Calculated properties

Calculations on Ce2SCl4 [C2/c, #15] with HSE yield a calculated least direct gap of 4.12 eV.
With HSE, we obtain for BiGa2BO6 [C2/c, #15] a calculated least direct gap of 4.38 eV, a calculated band gap with spin-orbit coupling of 3.91 eV and a calculated least direct gap with spin-orbit coupling of 3.91 eV.
Calculations on LiV2O3(PO4) [P2_1, #4] with r2SCAN+U yield a calculated least direct gap of 1.10 eV.
When AgIn5S8 (alloy, Fd-3m) is measured, the band gap is 1.79 eV (300 K, optical absorption edge). Calculations on cubic spinel AgIn5S8 [F-43m, #216] with HSE yield a calculated least direct gap of 1.01 eV and a calculated band gap with spin-orbit coupling of 0.94 eV.